Q: What does DFT (PBE) give for Pb5Hf4ZrO15 (space group Cmm2)?
A: The volume is 14.7 Å³/atom.

Task: estimate the DFT (PBEsol) result for Y2ScNb (space group Pmm2).
Answer: volume 24.8 Å³/atom

Q: What does PET-OMat-S (machine-learned potential) give for MnCuPtGa (space group F-43m)?
A: The volume is 14.1 Å³/atom.

Task: estimate the Tersoff (force field) result for low cristobalite (SiO2).
Answer: volume 15.3 Å³/atom
Experiment gives it a volume of 14.11 Å³/atom (10 K, diffraction).

Q: What does Tersoff (force field) give for ordered Ge0.75Si0.25 (space group Cm) (-1.5% (001) biaxial strain)?
A: The volume is 21.5 Å³/atom.

Q: What does PET-MAD-S 1.6 (machine-learned potential) give for ZrNbRu2Si2 (space group Pm)?
A: The volume is 15.2 Å³/atom.

Task: estimate the MEAM (force field) result for Ni2Cu5 (space group R-3m) (-1.2% (0001) biaxial strain).
Answer: volume 11.3 Å³/atom

Q: What does DFT (PBEsol) give for GaPt7 (space group Fm-3m)?
A: The volume is 14.9 Å³/atom.

Q: What does MACE-MPA-0 (machine-learned potential) give for HfTaNb2C4 (space group Cmmm) (at a pressure of 1.5 GPa)?
A: The volume is 11.5 Å³/atom.

Task: estimate the DFT (PBEsol) result for PbZrO3 (space group P4mm).
Answer: volume 14.4 Å³/atom
Measurements on PbZrO3 (Pbam) find a volume of 14.27 Å³/atom (100 K, diffraction).

Task: estimate the DFT (PBEsol) result for BaSr2Ru3O9 (space group P4/mmm) (-0.8% (100) biaxial strain).
Answer: volume 12.2 Å³/atom

Q: What does DFT (LDA) give for B2NP (space group P-6m2)?
A: The volume is 13.0 Å³/atom.

Task: estimate the CHGNet 0.3.0 (machine-learned potential) result for CoWP (space group Pnma) (+1% [010] uniaxial strain) (remark: doubtful: it relaxed to a cell whose proportions differ from the given one's by over 8%).
Answer: volume 12.3 Å³/atom

Q: What does DFT (PBE) give for InGaNSb (space group R3m)?
A: The volume is 22.5 Å³/atom.

Q: What does PET-OMat-S (machine-learned potential) give for Al3N2P (space group P3m1)?
A: The volume is 13.4 Å³/atom.

Q: What does MACE-MPA-0 (machine-learned potential) give for In6Te7 (space group P21/m) (at a pressure of 2 GPa)?
A: The volume is 30.2 Å³/atom.

Q: What does DFT (PBEsol) give for Sr2MnO4 (space group I4/mmm)?
A: The volume is 12.5 Å³/atom.
Experiment gives Sr2MnO4 (I4/mmm) a volume of 12.80 Å³/atom (diffraction).

Q: What does MACE-MPA-0 (machine-learned potential) give for ordered Sn0.5Si0.5O2 (space group C2/m)?
A: The volume is 20.6 Å³/atom.

Task: estimate the DFT (PBE) result for Si4GeC3 (space group Cm) (-0.75% uniaxial strain along [010]).
Answer: volume 12.8 Å³/atom

Task: estimate the DFT (r2SCAN) result for PbGeC2 (space group P-4m2) (+1% [110] uniaxial strain).
Answer: volume 15.0 Å³/atom

Q: What does rVV10 give for Sn2AsBr (space group Amm2) (at 2 GPa)?
A: The volume is 27.5 Å³/atom.

Q: What does PBE+D3(BJ) give for bismuthinite (Bi2S3) (space group Pnma)?
A: The volume is 24.3 Å³/atom.
In experiments on Bi2S3 (Pnma), the volume is 24.91 Å³/atom (diffraction).

Q: What does RPBE give for ScNi5 (space group P6/mmm)?
A: The volume is 13.3 Å³/atom.
Experiment gives it a volume of 12.34 Å³/atom (diffraction).

Task: estimate the AM05 result for PbCdSeTe (space group R3m) (-0.8% [0001] uniaxial strain).
Answer: volume 27.8 Å³/atom